Within Boltzmann equation in r2SCAN, Sc6WO12 (space group No. 148) is found to have a proportion of κL due to wave-like phonon tunnelling at room temperature (Boltzmann equation, r2SCAN) of 14.00 %, a ratio of maximum to minimum directional lattice thermal conductivity at room temperature from the Boltzmann transport equation with the r2SCAN functional of 1.33, a smallest eigenvalue of the κL tensor at room temperature (r2SCAN-BTE) of 5.33 W/m-K, an average frequency-normalised phonon linewidth at room temperature (Boltzmann transport, r2SCAN) of 2.60 % and a Tr(κL)/3 (r2SCAN, T = 300 K) of 5.92 W/m-K. Within r²SCAN, ZnMoN2 (space group No. 194) is found to have an elastic shear modulus of 121 GPa and an E of 317 GPa. Within r2SCAN+U, with HSE06's ε∞, double perovskite strontium nickel tungstate (space group No. 87) is found to have an εs of 19. In experiments on Sr(Ni0.5W0.5)O3 (alloy, I4/m), the static permittivity is 18 (ceramic, at microwave frequency). Mg2Ga2Te2S3 (space group No. 164) (wavelength: 1310) was studied in HSE06 with independent particles, where its absorption coefficient α at λ = 1310 nm from the HSE06 band structure equals 0 per μm and its electronic contribution to the relative permittivity from HSE06 bands at the independent-particle level equals 6.27. Within r²SCAN, the (0 1 0) face of TiVW2 (space group No. 71) is found to have a surface energy of 2.9 J/m^2. The (10-12) surface of BaTl2 (space group P63/mmc) was studied in r2SCAN+rVV10, where its surface energy equals 0.6 J/m^2. Co4ZnGa11 (space group No. 10) was studied in PBEsol, where its ρ_calc equals 7.35 g/cm^3, its E_compound − E_competing phases equals -2 meV/atom and its N(EF) equals 0.37 per eV per atom. MnCrTi(PO4)3 (space group No. 161) was studied in r2SCAN+U, where its mean atomic volume equals 12 Å3/atom. The (211) surface of SrAg2Au4 (space group I4/mmm) was studied in r²SCAN, where its work function φ equals 4.0 eV. CaMg14MnO16 (space group No. 123) was studied in Boltzmann equation in r2SCAN+U (remark: without scattering by spins), where its ratio of maximum to minimum directional lattice thermal conductivity at room temperature from the Boltzmann transport equation with r2SCAN+U equals 1.04, its lattice thermal conductivity along the least conductive direction at room temperature (BTE, r2SCAN+U) equals 18.75 W/m-K, its average lattice thermal conductivity at room temperature from the Boltzmann transport equation with r2SCAN+U equals 19.02 W/m-K and its average lattice thermal conductivity at room temperature for a grain size of 20 nm (r2SCAN+U) equals 5.84 W/m-K. Within r2SCAN+rVV10, cubic germanium monotelluride (space group No. 225) is found to have a mean atomic volume of 26 Å3/atom. As measured, it has a volume of 26.81 Å³/atom (diffraction). SbAsTe3 (space group No. 12) was studied in r2SCAN+rVV10, where its lattice contribution to the thermal conductivity at room temperature, maximized over direction (Boltzmann equation, r2SCAN functional) equals 1.78 W/m-K.